Formula	Space group	System	Theory	Remark	Calculated band gap [eV]	measured
Co4Sn	No. 166	-	DFT-HSE06	-	0.0	-
Au	Fm-3m	-1.5% biaxial strain in the (111) plane	HSEsol	-	0.0	unstrained Au (Fm-3m): band gap = 0 eV (a metal, no gap)
AgCd2AlS4	No. 121	-	TPSSh	-	2.2	-
Ge2C3	Imm2	-	r2SCAN+rVV10	-	0.0	-
WO3 (tungstic oxide)	No. 60	-3% biaxial strain parallel to (001)	HSEsol	-	2.7	unstrained WO3 (P21/c): band gap = 2.7 eV
Fe3Ga2Si4	Cmcm	-	HISS	-	0.0	-
Zr2MnCu	No. 71	-	DFT-PBEsol	-	0.0	-
PbCuSbTe3	No. 11	keeping the BaCuSbTe3 lattice	DFT-HSE06	-	0.8	-
InTa3Bi5	P6/mmm	-1% biaxial strain in the (10-10) plane	DFT-HSE06	-	0.0	-
Hf4Fe4Ir2Rh2AlIn3	No. 42	-	HSE12s	doubtful	0.9	-
URh2Si2	No. 139	+2.4% biaxial strain parallel to (110)	optB86b-vdW	-	0.0	-
Ga3AlBSb5	No. 160	(0001) in-plane biaxial strain of +3%, no out-of-plane cell relaxation	DFT-HSE06	-	0.0	-
CuZnInSe3	No. 8	-	DFT-HSE06	-	1.0	-
BaSnO3 (barium tin oxide)	No. 221	at 12 gigapascals	DFT (LDA)	-	2.0	BaSnO3 (perovskite, Pm-3m) at ambient pressure: band gap = 3.2 eV
C7H6P2	P21	-	HSE06+D3	-	3.1	-
Sr2Cu2O5	Pbam	-2.4% uniaxial strain along [100]	HSEsol	doubtful	0.4	-
C8H6N2O2S4	No. 2	at 4 gigapascals	HSE06+D3	-	1.5	-
C34H16	No. 14	(001) in-plane biaxial strain of -2.25%, no out-of-plane cell relaxation	vdW-DF-cx	-	1.4	-
In5GaP5As	No. 25	-	DFT-HSE06	-	1.2	-
BaHOI	No. 186	-	DD-PBE0	-	5.9	-
ordered Mg0.5Zn0.5S	No. 26	uniaxial strain ε = -2.4% along [010]	DFT-r2SCAN	-	3.2	-
ZrPtS4	No. 10	uniaxial strain ε = +0.5% along [001]	TASK	-	1.2	-
MgAu2F12	No. 115	at 1.5 gigapascals	B3LYP	-	3.5	-
In6GaN7	No. 146	-	DFT-r2SCAN	doubtful: the gap is so narrow that the bands may be crossed or inverted	0.1	-
L12 Fe3Ga	-	uniaxial strain ε = -1.5% along [111]	optPBE-vdW	-	0.0	-
Ta3Nb2C5	Immm	+1.5% biaxial strain in the (010) plane	DFT-HSE06	-	0.0	-
CrPt2In	P4/mmm	-1.2% biaxial strain in the (001) plane	DFT-HSE06	-	0.0	-
Co3Ag4Cu	P2/m	-	MS1	-	0.0	-
Sr2CaAsPO8	No. 160	-	mBJ	-	6.6	-
K4Na2SbBi	No. 187	uniaxial strain ∥ [1-100]: -3.6%, transverse dimensions constant	DFT-r2SCAN	-	0.6	-
NaGdO2	No. 166	-	SCAN0	-	6.4	-
PbGe13Si2	P3m1	-	DFT-HSE06	-	0.0	-